First-principles data

## Fe₄Co₉ (R-3m)
GGA-PBE results
largest atomic moment: 2.85 μB
magnetisation: 2.01 T
size of the spin polarisation at Fermi level: 74 %
lead of parallel spins over the best other order: 113 meV per magnetic atom

## Ce4ZrO10 (R-3m)
r²SCAN results
shear modulus: 84 GPa
Young's modulus: 221 GPa

## ZrO2 (P21/m)
GGA-PBE results
shear modulus: 68 GPa
Young's modulus: 177 GPa
experiment: ZrO2 (monoclinic, P21/c): shear modulus 97 GPa (polycrystal, extrapolated to zero porosity); ZrO2 (phase not stated): Young's modulus 190 GPa (298 K)

## W₃O₈Cl₂ (P6mm)
r²SCAN results
calculated least direct gap: 1.88 eV

## Rb₂AgCrCl₆ (P-3m1)
r2SCAN+rVV10 results
largest atomic moment: 2.72 μB
magnetisation: 0.00 T
lead of parallel spins over the best other order: -2 meV per magnetic atom

## Li₄Ni₃F₁₂ (R-3)
r2SCAN+U results
volume: 10 Å³/atom

## SrAg₃(PO₄)₂ (C2/m)
r²SCAN results
volume: 13 Å³/atom

## LaAuO₃ (P2/c)
HSE results
magnetic moment: 0.0 μB/atom

## Ag2AuI3 (Cmc21)
r2SCAN+rVV10 results
density: 6.80 g/cm³
energy above competing phases: 36 meV/atom
cohesive energy: 2.58 eV/atom

## BiTeBr (P3m1)
HSE06+D3 results
formation energy: -0.5 eV/atom
experiment: formation enthalpy -127.2 kJ/mol, or -0.4394 eV/atom (298 K, from decomposition vapour pressure data)

## KNa3O2 (R-3m)
r2SCAN+rVV10 results
volume: 16 Å³/atom

## GaAsO₃ (R-3)
r2SCAN+rVV10 results
calculated band gap: 4.1 eV

## chalcopyrite CuGaS₂ (I-42d)
r2SCAN+rVV10 results
calculated least direct gap: 1.28 eV
experiment: band gap 2.43 eV (chalcopyrite, direct)

## K₄SeS₂ (R-3m)
r²SCAN results
magnetic moment: 0.0 μB/atom

## MnRuF₆ (R-3)
r2SCAN+U results
density: 4.23 g/cm³
energy above competing phases: -60 meV/atom

## TmNi₃BeB (P6/mmm)
GGA-PBE results
formation energy: -0.5 eV/atom

## Ba2YInSe5 (Cmc21)
HSE results
calculated least direct gap: 2.08 eV
experiment: band gap 2.31 eV (powder, diffuse reflectance)

## Cs₃TaS₄ (I-43m)
G0W0 with the Bethe-Salpeter equation (from r2SCAN) results
calculated optical gap by G0W0 and the Bethe-Salpeter equation: 3.47 eV
energy of the lowest direct exciton by G0W0 and the Bethe-Salpeter equation: 3.47 eV
calculated binding energy of the exciton that the optical gap counts: 1.20 eV

## Ni2Mn3F10 (C2/m)
r2SCAN+U results
calculated band gap: 3.2 eV

## La₆Co₅TeO₁₈ (P2₁/c)
r2SCAN+U results
density: 7.00 g/cm³
energy above competing phases: 2 meV/atom

## Sc3SbS6 (R3)
r2SCAN+rVV10 results
magnetic moment: 0.0 μB/atom

## CsBrF₄ (I4/mcm)
HSE results
volume: 23 Å³/atom

## GdCo₂B₆ (Immm)
r²SCAN results
calculated band gap: 0.0 eV

## LiNiZnAl (F-43m)
r²SCAN results
formation energy: -0.3 eV/atom